With optB88-vdW+U, we obtain for CrSnO₂ in P6₃/mmc (-0.75% biaxial strain in the (11-20) plane) a net magnetic moment μ of 0.75 μB per atom.

Calculations on gallium orthoniobate in F-43m with MACE-MPA-0 (machine-learned potential) yield a volume of 26.0 A^3/atom. In experiments on GaNbO4 (C2), the volume is 12.59 Å³/atom (diffraction).

With HSE06, we obtain for Ca2LaAlN in P4/mmm (on the lattice of Ca2LaInN) a calculated band gap Eg of 0.00 eV.

Calculations on SrPtBi2 in Cmmm with GGA-PBEsol yield an E_form of -0.57 eV atom⁻¹.

With rev-vdW-DF2, we obtain for zeta′-Au₅Sn (at 20 GPa) a calculated band gap Eg of 0.00 eV. As measured, Au5Sn (R32) at ambient pressure has a band gap of 0 eV (a metal, no gap).

Calculations on iridium monoboride in P6₃/mmc with PBEsol+SOC (remark: without LO-TO splitting) yield a maximum zone-center phonon frequency (no LO-TO splitting) of 667 1/cm.

With r²SCAN, we obtain for Ir₅ZnAl₄ in P4/mmm a lattice constant a of 2.991 Å, a c of 14.98 Å, a ρ_calc of 14.05 g/cm^3 and a mean nearest-neighbor separation of 2.568 Å.

Calculations on AgCu in R-3m with GGA-PBEsol yield an electron-phonon resistivity at 300 K of 2.5 μΩ·cm.

With vdW-DF, we obtain for SrCo₃Ga₂ in P6/mmm a calculated band gap Eg of 0.00 eV.

Calculations on BeMgSnSiP₄ in I-4 with MGGAC yield a harmonic average of the effective mass of holes over crystal directions of 0.382 mₑ.

With r²SCAN, we obtain for In₂SnSTe₂ in P3m1 a ρ_calc of 6.128 g/cm^3, a mean nearest-neighbor separation of 2.963 Å, a lattice constant a of 4.328 Å, a c of 10.62 Å and a Sn-site bond length averaged over the 6 nearest neighbours of 3.049 Å.

With r²SCAN, we obtain for Ag₂InGaTe₄ in I-4 (at 2 GPa) a lowest zone-center optical phonon frequency (negative if imaginary) of 23.69 1/cm.

With optPBE-vdW, we obtain for AlGeO₃ in P-31m a volume of 12.1 A^3/atom.

With r²SCAN, we obtain for MnFe₂Al₃ in P4/mmm (at 4 GPa) a N(E) within ~0.2 eV of EF of 0.806 states/eV per atom, a spin polarisation near the Fermi level of -61.29 % and a largest local spin magnetic moment μ_spin of 2.945 μ_B.

Calculations on In4P2AsSb in P3m1 with LDA (remark: without LO-TO splitting) yield a maximum zone-center phonon frequency (no LO-TO splitting) of 320 1/cm.

With MACE-MPA-0+D3(BJ) (machine-learned potential), we obtain for Sc₃AlGeO₈ in Cm a bulk elastic modulus of 130 GPa.